{"compound": "hexagonal Ag4CuAl5 intermetallic", "space_group": "P-6m2", "method": "optB86b-vdW", "volume [Å³/atom]": 16.0}
{"compound": "Co2C", "space_group": "Pnnm", "system": "-2.4% uniaxial strain along [100]", "method": "OFR2", "volume [Å³/atom]": 8.8, "measured": "unstrained Co2C (Pnnm): volume = 9.38 Å³/atom (diffraction)"}
{"compound": "TiSnO4", "space_group": "I41md", "method": "rigid-ion Morse (force field)", "volume [Å³/atom]": 11.2}
{"compound": "B1 ZrN", "system": "uniaxially strained by -3% along [111]", "method": "r²SCAN", "volume [Å³/atom]": 11.9, "measured": "unstrained ZrN (Fm-3m): volume = 11.99 Å³/atom (diffraction)"}
{"compound": "trigonal Mg2SiO4", "space_group": "P-3m1", "method": "GGA-PBEsol", "volume [Å³/atom]": 10.5, "measured": "Mg2SiO4 (Pnma): volume = 10.34 Å³/atom (diffraction)"}
{"compound": "tetragonal VNiGa intermetallic", "space_group": "I4mm", "method": "HSE03", "volume [Å³/atom]": 12.4}
{"compound": "monoclinic BaAg2GeS2Te2", "space_group": "C2", "method": "r²SCAN", "volume [Å³/atom]": 28.5}
{"compound": "orthorhombic LaTi2Pd2 intermetallic", "space_group": "Fmmm", "method": "r²SCAN", "volume [Å³/atom]": 20.8}
{"compound": "tetragonal AcZn2PN4", "space_group": "I-42m", "system": "biaxially strained by +2.25% in the (100) plane", "method": "PET-MAD-S 1.6+D3(BJ) (machine-learned potential)", "volume [Å³/atom]": 12.5}
{"compound": "SnB2Se4", "space_group": "I422", "method": "r²SCAN", "volume [Å³/atom]": 21.6}
{"compound": "tetragonal Sc2TiSiC", "space_group": "P4/mmm", "method": "r²SCAN", "volume [Å³/atom]": 16.1}
{"compound": "Sc3AlN", "space_group": "Cmmm", "method": "LDA", "volume [Å³/atom]": 16.3}
{"compound": "trigonal WAlC2 (tungsten aluminum carbide)", "space_group": "P3m1", "method": "optB88-vdW", "volume [Å³/atom]": 12.8}
{"compound": "YRhIn2", "space_group": "Cmcm", "system": "-0.8% biaxial strain in the (100) plane", "method": "r2SCAN+SOC", "volume [Å³/atom]": 21.5}
{"compound": "cubic TiAl3", "system": "biaxially strained by +1% in the (001) plane", "method": "LAK", "volume [Å³/atom]": 15.8}
{"compound": "cubic La3ScS (lanthanum scandium sulfide)", "space_group": "Pm-3m", "method": "PET-OMat-S (machine-learned potential)", "volume [Å³/atom]": 34.3}